Calculated properties

HgScAu (space group Cmcm, orthorhombic) was studied in r2SCAN, where its density of electronic states g(E) within roughly 0.4 eV on either side of the Fermi level equals 0.520 states/eV per atom and its E − E(P6̄2m) equals -29.74 meV atom⁻¹.

Experiment gives MnMgGe (P4/nmm) an ordered moment of 2.9 μB (powder, for Mn, 2 K, neutron diffraction). Within r2SCAN, MnMgGe (space group I4mm, tetragonal) is found to have a density of electronic states g(E) within roughly 0.2 eV on either side of the Fermi level of 0.567 states/eV per atom, an average electron speed at the Fermi level of 5.402 10⁵ m/s, a spin polarization near the Fermi level of -53.75 % and a largest on-site spin moment of 3.361 Bohr magnetons.

Within EAM (force field), FeCo₃Pt (space group P2₁/m, monoclinic) (+1.5% equibiaxial strain in (001)) is found to have a V/N of 11.8 Å³/atom.

Pd4Ag5 (space group C2/m) (+0.75% biaxial strain in the (001) plane) was studied in PET-MAD-S 1.6 (machine-learned potential), where its strain energy E_s equals 0.885 meV atom⁻¹ and its average in-plane stress (tensile positive) equals 1.045 GPa.